DFT results

Er3Pd2Al3Ge (P-62m, #189)
functional: DFT (PBE)
density: 8.00 g cm⁻³
decomposition energy (negative if stable): 87 meV/atom
total DOS at the Fermi energy: 0.31 per eV per atom

Zn2AlSn7 (P-1, #2)
functional: DFT (r2SCAN)
total magnetic moment per atom: 0.00 Bohr magnetons per atom

Ca2FeOsO6 (P2_1/m, #11)
functional: DFT (r2SCAN)
cell volume per atom: 11.4 Å³/atom

fluorite-type SrCl2
functional: r²SCAN+rVV10
cell volume per atom: 28.0 Å³/atom
lab value: volume = 28.23 Å³/atom (diffraction)

BaCd(SO4)2 (P321, #150)
functional: hybrid DFT (HSE06)
theoretical lowest direct bandgap: 6.42 eV
density: 4.02 g cm⁻³
decomposition energy (negative if stable): 16 meV/atom

KAuS (Cmcm, #63)
functional: r²SCAN+rVV10
density: 5.65 g cm⁻³
decomposition energy (negative if stable): -22 meV/atom
E_coh per atom: 3.45 eV/atom

alpha-Zr (P6_3/mmc, #194)
functional: DFT (r2SCAN)
cell volume per atom: 23.5 Å³/atom
lab value: volume = 23.28 Å³/atom (diffraction)

FeOCl (I4/m)
functional: r²SCAN+rVV10
enthalpy of formation: -1.46 eV/atom
lab value: FeOCl (Pmmn): formation enthalpy = -411 kJ/mol (powder, 298.15 K, HCl solution calorimetry)

V2Sb (I4/mmm), double counting: fixed, kelvin: 600
functional: PBEsol+DMFT at 600 K with a fixed double counting
relative DMFT spectral weight of the magnetic ions at the poorer gap edge (taken as 0 for no gap or a gap set by a wide band): 0.0 %

Ag2PdCl5 (P-1, #2)
functional: hybrid DFT (HSE06)
theoretical E_gap: 0.75 eV

Zr2Ti2MoCu (P4/mmm, #123)
functional: DFT (r2SCAN)
total magnetic moment per atom: 0.00 Bohr magnetons per atom

CdFeF4 (P2/c, #13)
functional: r²SCAN+U
density: 5.40 g cm⁻³